[r²SCAN] Pt2Cu3Al5 (P4/mmm), +3.6% uniaxial strain along [110], other dimensions held: mean distance to the nearest neighbour = 2.596 Å, shortest distance from Al to its first shell of neighbours = 2.577 Å, longest distance from Al to its first shell of neighbours = 3.146 Å
[r2SCAN+rVV10] C24H10F24N10Ir2 (P-1, triclinic): bulk modulus = 12 GPa
[r2SCAN+SOC] Ta2Ge (I4/mmm, tetragonal): calculated band gap = 0.00 eV; vs observed: Ta2Ge (phase not stated): band gap 0 eV (a metal, no gap)
[vdW-DF-cx] NbCoSe2 (P-4m2, tetragonal): volume = 20.3 Å³/atom
[LDA] TiNbN2 (P4/mmm), -1.6% biaxial strain in the (001) plane: density of states within about 0.2 eV of the Fermi level = 0.460 states/eV per atom, mean Fermi velocity = 7.733 10⁵ m/s, mean in-plane stress, positive in tension = -14.03 GPa
[GGA-PBEsol] ordered Cu2GeSe1.5S1.5 (Pmm2, orthorhombic), Pmm2-ordered, unlike-pair fraction 50%: formation energy = -0.24 eV/atom
[EAM (force field)] CoPd5Ni6 (Pmm2, orthorhombic): lowest optical phonon at the zone centre (negative if imaginary) = 40.01 cm⁻¹
[r²SCAN] YRu4Pb6 (I-42m, tetragonal): volume = 22.8 Å³/atom
[PET-OMAD-S (machine-learned potential)] HfZr2Ag3 (I4/mmm, tetragonal): bulk modulus = 109 GPa
[HSE] Mn4CuAgGa2 (Pm): calculated band gap = 0.00 eV
[HSE] ScPtPd2 (P4/mmm): calculated band gap = 0.00 eV
[MACE-MPA-0 (machine-learned potential)] Pb3Sn3S4Se2 (P3m1, trigonal): shear modulus (Hill average) = 17.45 GPa, Young's modulus (Hill average) = 46.69 GPa, elastic constant C11 = 72.73 GPa, elastic constant C12 = 32.87 GPa, elastic constant C13 = 39.53 GPa, elastic constant C33 = 63.71 GPa
[LDA] GeSc2Te4 (R3m, rhombohedral): density of states within about 0.2 eV of the Fermi level = 0.225 states/eV per atom
[r²SCAN] Zr2TiPd2Si3 (Cmc2_1, orthorhombic): density of states within about 0.4 eV of the Fermi level = 0.461 states/eV per atom
[TPSS] MgPdAu6 (I4/mmm, tetragonal): formation energy = -0.25 eV/atom
[r²SCAN] Sn5HgSe6 (C2/m): formation energy = -0.36 eV/atom
[LAK] MgIr2O6 (P-42_1m, tetragonal) (remark: doubtful: it includes the strain energy of another functional's geometry): energy relative to the P42/mnm order = 73.16 meV/atom
[v2-sregTM] AgAlSe2 (Ibam): mean electron effective mass = 0.23 m_e
[HSE] ordered In0.5Al0.5Se (R-3m, rhombohedral): density of states within about 0.2 eV of the Fermi level = 0.042 states/eV per atom
[MS-B86bl] Ir4Sb4TeS3 (R3): calculated band gap = 1.07 eV
[r²SCAN] Cu2CdGeS4 (P1, triclinic): hole mass (harmonic mean over directions) = 0.392 m_e, energy relative to the I-42m order = 19.37 meV/atom
[GGA-PBEsol] Sr2CoIn2O6 (C2/m, monoclinic): volume = 14.9 Å³/atom
[GGA-PBEsol] ordered HgS0.4Se0.2Te0.4 (C2/m, monoclinic): density of states within about 0.2 eV of the Fermi level = 0.404 states/eV per atom
[GGA-PBEsol] ordered KFeAl0.5Ga0.5H6 (C2, monoclinic), (001)-plane biaxial strain: -1.5%: energy relative to the unstrained cell = 1.514 meV/atom, mean in-plane stress, positive in tension = -1.308 GPa
[r²SCAN] ordered Mg0.2Cd0.4Zn0.4O (P1, triclinic), (001)-plane biaxial strain: -1%: volume = 13.4 Å³/atom
[PBEsol+D3(BJ)] hexagonal Be3N2, (0001)-plane biaxial strain: +1.5%: calculated smallest direct gap = 5.549 eV; vs observed: Be3N2 (Ia-3): band gap 3.8 eV (film, ellipsometry)
[GGA-PBEsol] VMoF6 (R-3, rhombohedral): largest spin moment on one atom = 2.326 μB
[AM05] TiPd3 (I4/mmm): density of states within about 0.2 eV of the Fermi level = 0.544 states/eV per atom, mean Fermi velocity = 3.449 10⁵ m/s
[r2SCAN+rVV10] NiGeO3 (R-3), R-3 order with 62% unlike pairs (remark: not the ground state): hole mass (harmonic mean over directions) = 1.772 m_e, largest spin moment on one atom = 1.669 μB
[GGA-PBEsol] Fe3Rh2 (P4/mmm, tetragonal): transverse speed of sound in a polycrystal = 3.083 km/s, elastic Debye temperature = 440.3 K
[r2SCAN+SOC] Li2Tl2SiS6 (Cc, monoclinic): formation energy = -0.79 eV/atom
[r2SCAN+rVV10] SnPbAs2 (R3m, rhombohedral): lowest optical phonon at the zone centre (negative if imaginary) = 51.79 cm⁻¹